Calculated properties

crystal  space group  system  experiment  method  remark  result
BF5Pb  Pmn21  -  -  DFT (r2SCAN)  -  onset of strong absorption (10 per μm) 6.152 eV; reflectance at 589 nm 6.047 %; refractive index at 589 nm 1.652; extinction coefficient at 589 nm 0.000; refractive index at 193 nm 2.266; extinction coefficient at 193 nm 0.896
Hg2LiTe4Tl  Fmm2  -  -  DFT (PBEsol)  -  volume 34 Å³/atom
LaNi  P63/mmc  -  LaNi (Cmcm): formation enthalpy -49.6 kJ/mol (298 K, high temperature calorimetry)  RPA@r2SCAN  -  energy of formation -0.2 eV/atom
Ag2Te (disilver telluride)  Cmcm  -  Ag2Te (P21/c): band gap 0.01 eV (absorption derived from THz-to-UV reflectivity)  DFT (LDA)  doubtful: it relaxed to a cell whose proportions differ from the given one's by over 8%  calculated band gap 0.0 eV
BaCuFeLuO5  P4mm  -  -  DFT (r2SCAN)  not the ground state  reflectance at 589 nm 13.75 %; refractive index at 589 nm 2.153; refractive index at 193 nm 2.170; extinction coefficient at 193 nm 0.696
zircon-type LuVO4  I41/amd  -3% biaxial strain in the (001) plane  -  DFT (r2SCAN)  -  energy relative to the unstrained cell 23.36 meV/atom; mean in-plane stress, positive in tension -9.713 GPa
AgCa2S4Sc  P2/m  -1.2% uniaxial strain along [100]  -  GLLB-SC  -  calculated band gap 2.2 eV
Co3Si  P63/mmc  +2% uniaxial strain along [0001]  -  PET-OMAD-S (machine-learned potential)  -  volume 10 Å³/atom
C14N2H6SeS  P1  at 3 GPa  -  HSE06+D3(BJ)  -  calculated smallest direct gap 2.285 eV
BCCoSc  Pmc21  -  -  hybrid DFT (HSE06)  doubtful: it includes the strain energy of another functional's geometry  energy of formation -0.2 eV/atom
4H-zinc monosulfide  P63mc  -0.5% biaxial strain in the (11-20) plane  unstrained ZnS (phase not stated): refractive index 2.37 (bulk value)  DD-PBE0  -  onset of strong absorption (10 per μm) 4.657 eV; reflectance at 589 nm 16.59 %; refractive index at 589 nm 2.374; extinction coefficient at 589 nm 0.000; refractive index at 193 nm 3.143; extinction coefficient at 193 nm 1.317
LaB4C4  P-6m2  -1.2% biaxial strain in the (0001) plane  -  AM05  -  density of states within about 0.2 eV of the Fermi level 0.365 states/eV per atom
Fr2H4Pt  I4/mmm  -  -  DFT (PBEsol)  -  energy of formation -0.4 eV/atom
Al6Co5  Immm  -  -  DFT (PBEsol)  -  volume 12 Å³/atom
Mn2Ru3Zn  P-3m1  -  -  BEEF-vdW  -  density of states within about 0.4 eV of the Fermi level 0.866 states/eV per atom; spin polarisation near the Fermi level 39.68 %; largest spin moment on one atom 2.896 μB
TiMoAuAl5  Pmm2  -  -  DFT (PBEsol)  without LO-TO splitting  top optical phonon 374 cm-1